Simulation summary

Cu2C (Fm-3m, cubic) by PBEsol+SOC (remark: without LO-TO splitting) => highest-frequency Γ mode without LO–TO splitting 357 1/cm
NaScMnCl6 (P312, trigonal) by r²SCAN (remark: doubtful) => electron band mass 2.92 mₑ
InSbGeTe4 (R3m), +1% biaxial strain in the (0001) plane by r²SCAN+rVV10 => lattice parameter a 4.296 Å, c-axis lattice parameter 40.22 Å, ρ_calc 6.353 g/cm3, mean nearest-neighbour (NN) spacing 2.955 Å, d_min(Sb–first shell) 2.991 Å, longest Sb bond length in the first coordination shell 3.207 Å; vs lab value: unstrained InSbGeTe4 (trigonal): density = 6.4722 g/cm³ (X-ray density from lattice parameters)
Ba2CaPbSe4 (P2/m, monoclinic) by PBEsol => E_form -1.66 eV atom⁻¹
CsYCdSe3 (Cmcm, orthorhombic) by r²SCAN50 => calculated energy band gap 5.59 eV; vs lab value: optical gap = 2.54 eV (for light along the 11.1 Å axis, at an unstated temperature, by optical absorption, on a single crystal)
Cu5Si (P-62m), -3% uniaxial strain along [11-20] by HSE06 => average DOS within approximately ±0.2 eV of the Fermi level 0.215 states/eV per atom, strain energy Es 0.836 meV atom⁻¹, uniaxial stress (tension positive) -1.184 GPa
BaAgI3 (C2/m, monoclinic) by HISS => calculated energy band gap 4.18 eV
Cu3NCl2I (Pm, monoclinic) by PBEsol (remark: without LO-TO splitting) => highest-frequency Γ mode without LO–TO splitting 720 1/cm
BaSrPdAl (R3m) by HSE06 => V/N 37.1 Å3/atom
AlBAs2 (R3m, rhombohedral), (0001) in-plane biaxial strain of +2%, no out-of-plane cell relaxation by LDA => strain energy Es 9.034 meV atom⁻¹, average in-plane stress (tensile positive) 3.938 GPa
TiV2MoO6 (R3, rhombohedral), biaxial ε∥ = -2.4%, (11-20) plane by r²SCAN (remark: doubtful: the cells may be in different spin or electronic states, so their differences needn't come from the stated change) => mean nearest-neighbour (NN) spacing 1.952 Å, d_min(Ti–first shell) 1.881 Å, longest Ti bond length in the first coordination shell 2.077 Å
Ba4AsSe2F (P2/m, monoclinic) by r²SCAN => calculated Eg^dir 0.973 eV